hexagonal WC (P-6m2), +2.4% uniaxial strain along [0001], other dimensions held by GGA-PBE => ρλ along the c-axis 24.87 10⁻¹⁶ Ω m², ΔE vs. the undeformed cell 17.06 meV per atom, uniaxial stress (tension positive) 21.32 GPa
Al2AsGaN4 (#121) by GGA-PBEsol => mean atomic volume 11.9 Å³/atom
In4SbP3 (P-43m) by GGA-PBEsol => Hill shear modulus 27.55 GPa, VRH Young's modulus 71.41 GPa, Γ-point frequency of the computational cell's topmost phonon branch 295.6 cm-1, excess enthalpy over a mechanical mixture of F-43m InP and F-43m InSb 41.39 meV per atom, Poisson's ratio νH in the Hill approximation 0.296, Vickers hardness HV from an empirical formula 4.160 GPa
Ga2AlSb3 (I-4m2) by PW91 => electron effective mass 0.03 mₑ
hexagonal diamond Si (#194), (0001) plane strained biaxially by +3% by GGA-PBEsol => Hill shear modulus 58.48 GPa, VRH Young's modulus 139.3 GPa, elastic constant C11 158.7 GPa, elastic constant C12 34.61 GPa, elastic constant C13 24.27 GPa [expt.: unstrained Si (Fd-3m): shear modulus = 64 GPa (300 K), Young's modulus = 160 GPa (roughly)]
Cs2F6Ge (#225), keeping the Cs2SiF6 lattice by DFT-LDA => calculated direct gap Eg,dir 6.457 eV
Heusler HfPd2Al (Fm-3m), at 16 GPa by GGA-PBEsol => average DOS within approximately ±0.2 eV of the Fermi level 0.561 states/eV per atom, Fermi velocity averaged over the Fermi surface 4.648 10⁵ m/s
GaAl2P2As (P3m1), +3% biaxial strain in the (0001) plane, other dimensions held by GLLB-SC => electron effective mass 0.16 mₑ
CMo2N2Nb (#187) by PET-OMat-S (machine-learned potential) => Hill shear modulus 213.0 GPa, VRH Young's modulus 528.9 GPa, elastic constant C11 604.2 GPa, elastic constant C12 201.3 GPa, elastic constant C13 174.2 GPa, elastic constant C33 769.1 GPa
scheelite-type BaMoO4, at 12 GPa by GGA-PBEsol => calculated band gap 3.92 eV [expt.: BaMoO4 (scheelite, I41/a) at ambient pressure: optical gap = 4.47 eV (powder, ball-milled 30 min at 850 rpm, crystallite size 27 nm, UV-Vis absorption)]
tetragonal YC2 (I4/mmm) by GGA-PBE => lowest zone-center optical phonon frequency (negative if imaginary) 320.1 cm-1
GeMgO3 ilmenite, at 4 GPa by GGA-PBEsol => θD from the mean sound velocity 714.7 K
Cd3Pb (#221) by r2SCAN meta-GGA => density 9.195 g/cm3, average nearest-neighbor distance ⟨dNN⟩ 3.264 angstrom, lattice parameter a 4.615 angstrom, avg. distance from Pb to its 12 NNs 3.264 angstrom, avg. distance from Cd to its 12 NNs 3.264 angstrom
AlB2-type B2Nb (#191), uniaxially strained by +1% along [11-20] by GGA-PBEsol => c lattice constant 3.276 angstrom, density 6.929 g/cm3, average nearest-neighbor distance ⟨dNN⟩ 1.998 angstrom, shortest bond length from Nb to its first coordination sphere 2.423 angstrom, longest center-to-vertex distance in the Nb coordination polyhedron 2.434 angstrom, average lateral strain -0.223 % [expt.: unstrained B2Nb (hexagonal, P6/mmm): density = 6.97 g/cm³; unstrained B2Nb (ε, AlB2 type, P6/mmm): a = 3.089, c = 3.3 Å]
Rb4ClF3 (Pm-3m) by GGA-PBEsol => mean atomic volume 26.3 Å³/atom
rocksalt CHf by PET-OMAD-S (machine-learned potential) => Poisson's ratio νH in the Hill approximation 0.215, speed of sound (longitudinal, polycrystalline) 5.841 km s⁻¹, aggregate shear-wave velocity VS 3.520 km s⁻¹, θD from the mean sound velocity 502.8 K [expt.: Poisson's ratio = 0.18 (cubic), Debye temperature = 549 K (calorimetric, per gram-atom of alloy, low-temperature heat capacity)]
Na3As-type Na3P, (0001) plane strained biaxially by +1% by PBEsol+D3(BJ) => ΔE vs. the undeformed cell 1.115 meV per atom, mean in-plane stress σ∥ (positive = tensile) 0.822 GPa
CuRu (#187) by optB88-vdW => average DOS within approximately ±0.2 eV of the Fermi level 1.317 states/eV per atom, Fermi velocity averaged over the Fermi surface 3.521 10⁵ m/s
CSiVZr (#123), keeping the HfZrCSi lattice by GGA-PBEsol => average DOS within approximately ±0.2 eV of the Fermi level 0.723 states/eV per atom, Fermi velocity averaged over the Fermi surface 2.838 10⁵ m/s, maximum spin magnetic moment on a single atom 0.007 Bohr magnetons, spin polarization P close to the Fermi level 6.07 %
rocksalt CsF (#225) by DFT-LDA => Hill shear modulus 11.93 GPa, VRH Young's modulus 32.05 GPa, elastic constant C11 67.15 GPa, elastic constant C12 17.61 GPa, elastic constant C44 6.96 GPa, Poisson's ratio νH in the Hill approximation 0.343 [expt.: shear modulus = 9.61 GPa (NaCl structure, polycrystal, 298 K, Voigt-Reuss-Hill average of single-crystal constants, from single-crystal elastic constants), Young's modulus = 25.41 GPa (NaCl structure, polycrystal, 298 K, Voigt-Reuss-Hill average of single-crystal constants, from single-crystal elastic constants), C11 = 44.06 GPa (NaCl structure, single crystal, 298 K, adiabatic, ultrasonic), C12 = 13.8 GPa (NaCl structure, single crystal, 298 K, adiabatic, ultrasonic), C44 = 7.03 GPa (NaCl structure), Poisson's ratio = 0.323 (NaCl structure, polycrystal, 298 K, Voigt-Reuss-Hill average of single-crystal constants, from single-crystal elastic constants)]
AlB2-type B2Ta by GGA-PBEsol (remark: without LO-TO splitting) => top zone-centre optical mode 813 cm-1
Tl (P63/mmc) by GGA-PBEsol => density 11.84 g/cm3, average nearest-neighbor distance ⟨dNN⟩ 3.380 angstrom, lattice parameter a 3.494 angstrom, c lattice constant 5.424 angstrom, mean bond length between the Tl site and its 12 nearest neighbours 3.437 angstrom [expt.: density = 11.85 g/cm³ (hex), a = 3.46, c = 5.53 Å (hexagonal)]
ScGaAl2N4 (P4mm) by GGA-PBEsol => harmonic average of the effective mass of holes over crystal directions 0.305 mₑ, Hill shear modulus 173.5 GPa, VRH Young's modulus 416.2 GPa, elastic constant C11 490.9 GPa, elastic constant C12 45.31 GPa
anatase HfO2 (#141) by PBE0 => calculated direct gap Eg,dir 7.142 eV [expt.: HfO2 (monoclinic, P21/c): smallest direct gap = 5.61 eV (powder, 300 K, diffuse reflectance)]
Sc4As3P (Pm-3m) by GGA-PBEsol => aggregate shear-wave velocity VS 3.567 km s⁻¹, θD from the mean sound velocity 438.5 K
KLiTe (#129), uniaxially strained by +1% along [001] by GGA-PBEsol => calculated band gap 2.45 eV
AlB6Ti2 (#166) by DFT-LDA => mean atomic volume 8.2 Å³/atom
N4W3Zr (#221) by PET-OMAD-S (machine-learned potential) => speed of sound (longitudinal, polycrystalline) 6.131 km s⁻¹, aggregate shear-wave velocity VS 2.864 km s⁻¹, θD from the mean sound velocity 440.0 K
PbTe (#225), keeping the CaTe lattice by GW (G₀W₀@PBE) => calculated direct gap Eg,dir 0.719 eV [expt.: unstrained PbTe (rocksalt, Fm-3m): smallest direct gap = 0.32 eV (300 K)]
LiNO3 (R-3c) by DFT-LDA => mean atomic volume 8.7 Å³/atom
Al2RhTi (#123) by MACE-MPA-0 (machine-learned potential) (remark: without LO-TO splitting) => top zone-centre optical mode 336 cm-1
B1 BaSe, (001) plane strained biaxially by -0.5% by PET-MAD-S 1.6 (machine-learned potential) => ΔE vs. the undeformed cell 0.539 meV per atom, mean in-plane stress σ∥ (positive = tensile) -0.495 GPa